perovskite barium zirconium sulfide (space group Pnma) by r²SCAN → ΔEf -2.17 eV per atom
Na2NiCl4 (space group I4_1/amd), FM spin arrangement by r²SCAN → ΔEf -1.47 eV per atom
Hf4Zr2CP5 (space group Cm) by rSCAN (remark: doubtful: it includes the strain energy of another functional's geometry) → ΔEf -1.36 eV per atom
CuMnP2O7 (space group P2_1) by PBE+U → ΔEf -2.30 eV per atom
ordered W0.5Mo0.5Se2 (space group Pm) by r²SCAN (remark: doubtful: it includes the strain energy of another functional's geometry) → ΔEf -0.56 eV per atom
ScBiSe2Te (space group R3m) by r2SCAN+rVV10 (remark: doubtful: it includes the strain energy of another functional's geometry) → ΔEf -1.10 eV per atom
beta-diniobium nitride (space group P-31m) by PBE (remark: doubtful: it includes the strain energy of another functional's geometry) → ΔEf -0.93 eV per atom [measured: formation enthalpy -255.6 kJ/mol (298.15 K, combustion bomb calorimetry)]
Sr2Mn3Au6 (space group C2/c) by PBE → ΔEf -0.37 eV per atom
La4Mn3O10 (space group I4/mmm) by PBE+U → ΔEf -3.05 eV per atom
Al2B2N3P (space group Pmm2) by PBE (remark: doubtful: it includes the strain energy of another functional's geometry) → ΔEf -0.11 eV per atom
Ta2NbWS8 (space group P2/m) by r²SCAN (remark: doubtful: it includes the strain energy of another functional's geometry) → ΔEf -0.91 eV per atom
NaLi7O4 (space group P-43m) by PBE → ΔEf -1.72 eV per atom
Al5P2As2Sb (space group R3m) by PBEsol → ΔEf -0.38 eV per atom
ordered CaSn0.5Ge0.5F4 (space group P4mm) by optB86b-vdW (remark: doubtful: it includes the strain energy of another functional's geometry) → ΔEf -3.12 eV per atom
NaAg2SbS4 (space group I-42m) by RPBE (remark: doubtful: it includes the strain energy of another functional's geometry) → ΔEf -0.24 eV per atom
Gd2Pd2Pb (space group P4/mbm) by r²SCAN (remark: doubtful: it includes the strain energy of another functional's geometry) → ΔEf -0.85 eV per atom